Computed values

Q: What does PET-MAD-S 1.6+D3(BJ) (machine-learned potential) give for Rb2CuAuC4 (P4/mmm)?
A: The formation energy per atom is 0.2 eV atom⁻¹.

Task: estimate the PBEsol+D3(BJ) result for SbGa3P4 (P3m1).
Answer: mean density of states in a window of roughly ±0.2 eV centred on EF 0.317 states/eV per atom

Q: What does GGA-PBEsol give for VNi4Si5 (P3m1)?
A: The average volume per atom is 13 Å³ per atom.

Q: What does HSE give for AgCuAl2S4 (I-42m) (+1% biaxial strain in the (001) plane)?
A: The calculated min. direct gap is 2.557 eV, the harmonic mean of the directional hole effective masses is 0.648 m₀, the strain energy is 1.031 meV atom⁻¹ and the average in-plane stress (σxx + σyy)/2 (tensile > 0) is 0.910 GPa.

Task: estimate the LDA result for CoNiAg2 (P-6m2) (remark: doubtful: it includes the strain energy of another functional's geometry).
Answer: formation energy per atom 0.4 eV atom⁻¹

Q: What does r2SCANh give for RbCrVCl6 (P-31c)?
A: The magnetic moment per atom is 0.7 μB per atom.

Task: estimate the GGA-PBEsol result for Pb2ZrSnO6 (Pmm2) (+2% biaxial strain in the (001) plane, other dimensions held).
Answer: average electron effective mass 0.37 m₀

Task: estimate the GGA-PBEsol result for Ta6NiAl (Pm-3) (remark: without LO-TO splitting).
Answer: highest phonon wavenumber at q = 0 (without LO–TO splitting) 313 cm⁻¹

Q: What does BEEF-vdW give for Cu3AsS4 (P-43m) (-2.4% biaxial (001) strain at constant perpendicular cell length)?
A: The mean density of states in a window of roughly ±0.2 eV centred on EF is 0.333 states/eV per atom, the strain energy is 10.87 meV atom⁻¹ and the average in-plane stress (σxx + σyy)/2 (tensile > 0) is -3.896 GPa.

Q: What does SevenNet-l3i5+D3(BJ) (machine-learned potential) give for In5N2P2Sb (R3m) (under 2 GPa pressure)?
A: The average volume per atom is 22 Å³ per atom.

Q: What does PET-MAD-S 1.6+D3(BJ) (machine-learned potential) give for C5H8O3S2 (P21/c) (under 2 GPa pressure)?
A: The average volume per atom is 10 Å³ per atom.
Measurements on C5H8O3S2 (P21/c) at ambient pressure find a volume of 11.37 Å³/atom (150 K, diffraction).

Q: What does LDA give for Zr3Co2Cu3 (P-62m) (-2.25% [0001] uniaxial strain, lateral dimensions fixed)?
A: The mean density of states in a window of roughly ±0.2 eV centred on EF is 0.863 states/eV per atom.